At the Boltzmann equation in PET-MAD, on a structure that the potential relaxed and DFT didn't level, chalcopyrite MgSiAs2 (space group I-42d) (temperature: 300) shows an off-diagonal fraction κOD/κL at 300 K (phonon Boltzmann transport, MLFF) of 0.55 %, a fractional four-phonon scattering rate Γ4/Γ_tot of heat-carrying phonons at 300 K from the Boltzmann transport equation (BTE) using an ML interatomic potential of 10.7 %, a cutoff MFP giving half of the total lattice thermal conductivity at 300 K by the BTE with a machine-learned force field of 252.3 nm, a κ_lat (a axis, 300 K, MLIP-BTE) of 25.33 W/(m K), a κ_lat along the b axis at 300 K from the phonon Boltzmann equation with a machine-learned potential of 25.33 W/(m K) and a lattice thermal conductivity along [001] at 300 K obtained by solving the BTE with MLIP force constants of 25.62 W/(m K). At the Boltzmann equation in PET-OMat, on a structure that the potential relaxed and DFT didn't level, GdNbO4 (space group I41/a) (temperature: 300, grain: 20) shows an off-diagonal fraction κOD/κL at 300 K (phonon Boltzmann transport, MLFF) of 12.65 %, a fractional four-phonon scattering rate Γ4/Γ_tot of heat-carrying phonons at 300 K from the Boltzmann transport equation (BTE) using an ML interatomic potential of 6.0 %, a cutoff MFP giving half of the total lattice thermal conductivity at 300 K by the BTE with a machine-learned force field of 10.3 nm, a κ_lat (a axis, 300 K, MLIP-BTE) of 4.06 W/(m K), a κ_lat along the b axis at 300 K from the phonon Boltzmann equation with a machine-learned potential of 4.06 W/(m K) and a lattice thermal conductivity along [001] at 300 K obtained by solving the BTE with MLIP force constants of 2.40 W/(m K). According to Boltzmann equation in PET-MAD, on a structure that the potential relaxed and DFT didn't, MgSe (space group F-43m) (temperature: 300) has an off-diagonal fraction κOD/κL at 300 K (phonon Boltzmann transport, MLFF) of 1.02 %, a fractional four-phonon scattering rate Γ4/Γ_tot of heat-carrying phonons at 300 K from the Boltzmann transport equation (BTE) using an ML interatomic potential of 15.4 %, a cutoff MFP giving half of the total lattice thermal conductivity at 300 K by the BTE with a machine-learned force field of 81.5 nm, a κ_lat (a axis, 300 K, MLIP-BTE) of 24.73 W/(m K), a κ_lat along the b axis at 300 K from the phonon Boltzmann equation with a machine-learned potential of 24.73 W/(m K) and a lattice thermal conductivity along [001] at 300 K obtained by solving the BTE with MLIP force constants of 24.73 W/(m K). Measurements on Ga2O4Zn (Fd-3m) find a thermal conductivity of 22.13 W/(m K) (spinel, single crystal, 298 K) and a thermal conductivity of 22.1 W/(m K) (single crystal, 295 K, laser flash diffusivity). According to Boltzmann equation in PET-MAD, on a structure that the potential relaxed and DFT didn't, Ga2O4Zn (space group Fd-3m) (temperature: 300) has an off-diagonal fraction κOD/κL at 300 K (phonon Boltzmann transport, MLFF) of 4.00 %, a fractional four-phonon scattering rate Γ4/Γ_tot of heat-carrying phonons at 300 K from the Boltzmann transport equation (BTE) using an ML interatomic potential of 3.0 %, a cutoff MFP giving half of the total lattice thermal conductivity at 300 K by the BTE with a machine-learned force field of 117.7 nm, a κ_lat (a axis, 300 K, MLIP-BTE) of 21.06 W/(m K), a κ_lat along the b axis at 300 K from the phonon Boltzmann equation with a machine-learned potential of 21.06 W/(m K) and a lattice thermal conductivity along [001] at 300 K obtained by solving the BTE with MLIP force constants of 21.06 W/(m K). According to Boltzmann equation in PET-MAD, on a structure that the potential relaxed and DFT didn't, Al2CaO4 (space group P21/m) (temperature: 300) has an off-diagonal fraction κOD/κL at 300 K (phonon Boltzmann transport, MLFF) of 4.09 %, a fractional four-phonon scattering rate Γ4/Γ_tot of heat-carrying phonons at 300 K from the Boltzmann transport equation (BTE) using an ML interatomic potential of 3.0 %, a cutoff MFP giving half of the total lattice thermal conductivity at 300 K by the BTE with a machine-learned force field of 27.0 nm, a κ_lat (a axis, 300 K, MLIP-BTE) of 18.91 W/(m K), a κ_lat along the b axis at 300 K from the phonon Boltzmann equation with a machine-learned potential of 13.72 W/(m K) and a lattice thermal conductivity along [001] at 300 K obtained by solving the BTE with MLIP force constants of 9.32 W/(m K). According to Boltzmann equation in PET-MAD, on a structure that the potential relaxed and DFT didn't, Al2MgN4Si (space group Pmn21) (temperature: 300) has an off-diagonal fraction κOD/κL at 300 K (phonon Boltzmann transport, MLFF) of 0.00 %, a fractional four-phonon scattering rate Γ4/Γ_tot of heat-carrying phonons at 300 K from the Boltzmann transport equation (BTE) using an ML interatomic potential of 2.0 %, a cutoff MFP giving half of the total lattice thermal conductivity at 300 K by the BTE with a machine-learned force field of 242.4 nm, a κ_lat (a axis, 300 K, MLIP-BTE) of 93.74 W/(m K), a κ_lat along the b axis at 300 K from the phonon Boltzmann equation with a machine-learned potential of 93.41 W/(m K) and a lattice thermal conductivity along [001] at 300 K obtained by solving the BTE with MLIP force constants of 98.44 W/(m K). At the Boltzmann equation in PET-MAD, on a structure that the potential relaxed and DFT didn't level, GeIn2P4Zn (space group I-42m) (temperature: 300, grain: 20) shows an off-diagonal fraction κOD/κL at 300 K (phonon Boltzmann transport, MLFF) of 0.26 %, a fractional four-phonon scattering rate Γ4/Γ_tot of heat-carrying phonons at 300 K from the Boltzmann transport equation (BTE) using an ML interatomic potential of 14.2 %, a cutoff MFP giving half of the total lattice thermal conductivity at 300 K by the BTE with a machine-learned force field of 312.8 nm, a κ_lat (a axis, 300 K, MLIP-BTE) of 27.67 W/(m K), a κ_lat along the b axis at 300 K from the phonon Boltzmann equation with a machine-learned potential of 27.67 W/(m K) and a lattice thermal conductivity along [001] at 300 K obtained by solving the BTE with MLIP force constants of 26.79 W/(m K). In experiments on CdGeP2 (I-42d), the thermal conductivity is 0.11 W/(cm K) (polycrystal, 298.2 K, n-type, stoichiometric) and the thermal conductivity is 11 W/(m K) (300 K). According to Boltzmann equation in PET-MAD, on a structure that the potential relaxed and DFT didn't, CdGeP2 (space group I-42d) (temperature: 300) has an off-diagonal fraction κOD/κL at 300 K (phonon Boltzmann transport, MLFF) of 0.87 %, a fractional four-phonon scattering rate Γ4/Γ_tot of heat-carrying phonons at 300 K from the Boltzmann transport equation (BTE) using an ML interatomic potential of 11.9 %, a cutoff MFP giving half of the total lattice thermal conductivity at 300 K by the BTE with a machine-learned force field of 317.7 nm, a κ_lat (a axis, 300 K, MLIP-BTE) of 13.19 W/(m K), a κ_lat along the b axis at 300 K from the phonon Boltzmann equation with a machine-learned potential of 13.19 W/(m K) and a lattice thermal conductivity along [001] at 300 K obtained by solving the BTE with MLIP force constants of 12.68 W/(m K).